| crystal | symmetry | case | measured | theory | remark | result |
|---|---|---|---|---|---|---|
| R8 germanium | - | P_Ge (site 2 of 2), substitution level 1/32 | - | PET-OMAD-S (machine-learned potential) | - | energy of substitution 0.17 eV |
| (1 0 1) bct carbon surface | I4/mmm, tetragonal | film thickness: 4.3 Å, termination: H | - | PET-MAD-S 1.6+D3(BJ) (machine-learned potential) | - | surface energy referenced to the bulk and molecular H₂ -0.394 J/m^2 |
| HfZrCl8 | P2 | - | - | PBE+D3(BJ) | - | ε(0) 5.8 |
| (1 1 0) zinc-blende magnesium telluride surface | - | 20.7-Å-thick slab | - | rSCAN | - | E_vac − E_CBM 3.21 eV |
| SiO₂ (silicon(IV) oxide) | Ima2, orthorhombic | N_O (site 3 of 3), N doping level: 12.5% | - | PBEsol | - | total spin moment per cell 1 Bohr magnetons; largest atomic spin magnetic moment 0.501 Bohr magnetons |
| ordered Mg₀.₅Zn₀.₅Cl₂ | P2/m, monoclinic | - | - | HSE06@PBE | - | calculated largest Eg near the Fermi energy 5.827 eV; calculated energy of the lowest unoccupied state relative to the highest occupied state 5.827 eV |
| PbSi₂Ge₃ | Imm2, orthorhombic | - | - | PBEsol | - | average volume per atom 24.2 Å3/atom |
| GaGeTe (gallium germanium telluride) | - | neutral Vac_Ge in a sheet, 24 atoms/cell | - | PBE | doubtful | work function 4.62 eV |
| ZrS | - | (10-10) film, about 12 Å thick, with Se for the outermost S | - | PBEsol | - | calculated bandgap 0.00 eV |
| SnGeSeTe | R3m, rhombohedral | - | - | LDA | doubtful: it includes the strain energy of another functional's geometry | formation energy per atom -0.28 eV atom⁻¹ |
| TiSiC₂ | R3m, rhombohedral | neutral C_Si, pure-element reservoirs, 28-atom supercell | - | RPBE | doubtful: it includes the strain energy of another functional's geometry | defect formation enthalpy ΔHf 4.13 eV |
| beta-gallium monoselenide | - | 2D slab, 4-layer stack | GaSe (phase not stated): electron affinity = 3.35 eV | HSE06@PBE | - | E_vac − E_CBM 3.77 eV |
| ordered MoS₀.₅Se₁.₅ | P3m1, trigonal | neutral Vac_S, pure-element reservoirs, 24-atom supercell | - | LDA | doubtful: it includes the strain energy of another functional's geometry | defect formation enthalpy ΔHf 3.87 eV |
| CdI2-type hafnium(IV) selenide | - | - | - | LDA | - | formation energy per atom -1.33 eV atom⁻¹ |
| NiFe₂Co₃ | Pmm2, orthorhombic | - | - | PBEsol | - | electronic density of states near the Fermi level (within about 0.2 eV) 1.051 states/eV per atom; spin polarization P close to the Fermi level -59.45 %; largest atomic spin magnetic moment 2.534 Bohr magnetons |
| MnCoAs₂ | Pmn2₁, orthorhombic | - | - | SevenNet-0 (machine-learned potential) | - | bulk modulus 121 GPa |
| Rb₂NiF₆ (rubidium hexafluoronickelate(IV)) | Fm3̄m, cubic | (1 1 0) surface, 5.9-Å-thick slab | - | PBE | - | E_vac − E_CBM 5.85 eV |
| ordered Na₀.₅Li₀.₅Cl | P4/mmm, tetragonal | - | - | r²SCAN | doubtful: it includes the strain energy of another functional's geometry | formation energy per atom -2.05 eV atom⁻¹ |
| (1 0 0) MnTaGe₄ surface | C2/m, monoclinic | 4.1-Å-thick slab | - | PBEsol | - | total magnetic moment per atom 0.46 μ_B/atom |
| Ga2Al3AsSb4 | Imm2 | - | - | LDA | - | hole effective mass (harmonic mean over directions) 0.076 m₀ |
| cotunnite-type barium diiodide | - | Se_I (3-fold site), Se doping level: 12.5% | - | PBE | - | cell length a 8.864 Å; cell parameter along the b axis 5.456 Å; unit cell dimension c 11.03 Å; average distance from the dopant site to its 3 nearest neighbors 3.212 Å; per-atom volume change ΔV/V0 1.101 % |
| (0 1 0) ordered Ga₀.₅Al₀.₅As surface | Cm, monoclinic | 6.0-Å-thick slab | - | LDA | doubtful: it includes the strain energy of another functional's geometry | surface energy per unit area 0.83 J/m^2 |
| AlPO₄ (aluminium orthophosphate) | P2₁, monoclinic | (0 0 1) surface, 9.0-Å-thick slab | - | HSE06 | - | ionization energy 9.07 eV |
| (1 0 0) YScO₃ surface | C2/m, monoclinic | 17.5-Å-thick slab | - | LDA | - | ionization energy 6.13 eV |
| (0 1 0) NiTiS₂ surface | Imm2, orthorhombic | 11.2-Å-thick slab | - | PBEsol | - | work function 5.12 eV |
| ordered AlP₀.₅As₀.₅ | P4̄m2, tetragonal | neutral Vac_Al, pure-element reservoirs, 32-atom supercell | - | LDA | doubtful: it includes the strain energy of another functional's geometry | defect formation enthalpy ΔHf 4.97 eV |
| NaNbO3 | R3c | (11-20) surface, 8.2 Å film | - | r²SCAN | - | ionization energy 7.49 eV |
| rhombohedral germanium(II) telluride | - | neutral Te_Ge, 32-site supercell, μ_Te at the Te-rich limit | - | PBE | doubtful: it includes the strain energy of another functional's geometry | defect formation enthalpy ΔHf 0.65 eV |
| rock-salt scandium(III) nitride | Fm3̄m, cubic | - | - | PBEsol | - | Voigt–Reuss–Hill shear modulus 165.8 GPa; polycrystalline Young's modulus (Hill) 392.4 GPa; c11 420.0 GPa; c12 99.99 GPa; c44 169.7 GPa; Poisson's ratio (Voigt–Reuss–Hill average) 0.183 |
| FeSe | P4/nmm | sheet, 1 layer | FeSe (P4/nmm): work function = 5.05 eV (on the (001) face, by laser photoemission, on a cleaved crystal) | r²SCAN | doubtful | work function 4.49 eV |
| WSSe | P-3m1 | - | WSSe (alloy, P63/mmc): optical gap = 1.77 eV (1 layer, micro-photoluminescence peak) | LDA | - | calculated direct gap Eg,dir 1.635 eV |
| SrSi (strontium monosilicide) | Cmcm, orthorhombic | (1 0 0) surface, 7.1-Å-thick slab | - | PBE+D4 | - | electronic density of states near the Fermi level (within about 0.2 eV) 0.755 states/eV per atom |